Formula & Space group & Case & Functional & Remark & Result & lab value \\
\hline
Cu3Au-type MnZn$_3$ & - & - & PET-OMat-S (machine-learned potential) & not the ground state & volume per atom 12.9 A^3/atom & volume = 14.38 Å³/atom (diffraction) \\
Pd$_3$Cd$_3$Sb$_2$ & Pm & (010) in-plane biaxial strain of +2% & DFT-PBEsol & - & maximum first-shell Sb–neighbour separation r$_{max}$ 3.302 Å; lattice strain perpendicular to the (010) planes -2.627 % & - \\
LiRhGa2 & Fm-3m & - & DFT-PBEsol & - & C44 86.55 GPa; VRH Poisson's ratio 0.346 & - \\
alpha-germanium(II) selenide & - & (100) in-plane biaxial strain of -1% & rVV10 & - & lattice constant a 11.36 Å; lattice constant b 3.912 Å; c-axis lattice parameter 4.440 Å; volumetric mass density 5.103 g cm⁻³; average distance from each atom to its closest neighbor 2.619 Å; shortest Ge nearest-neighbour distance 2.619 Å & GeSe (orthorhombic layered, Pnma): a = 4.44, b = 3.86, c = 10.81 Å (on the paper's own axes); unstrained GeSe (Pnma): density = 5.6 g/cm³ \\
Ba$_2$MgBr$_6$ & P$\bar{3}$m1 & - & PW91 & doubtful: it includes the strain energy of another functional's geometry & formation enthalpy -2.00 eV atom⁻¹ & - \\
VPtTe4 & P2/m & at 6 GPa & DFT-PBE & - & magnetic moment per atom 0.28 μ_B/atom & - \\
Ag$_2$CuO$_3$ & C2/c & +3% uniaxial deformation along [100] & DFT-PBEsol & - & electronic DOS in a window of about ±0.4 eV centered on the Fermi energy 0.500 states/eV per atom; E$_{strain}$ 1.943 meV atom⁻¹; uniaxial stress (+ tensile, − compressive) 1.659 GPa & - \\
Co2RhNiP2 & P-62m & - & DFT-PBEsol & - & magnetic moment per atom 0.13 μ_B/atom & - \\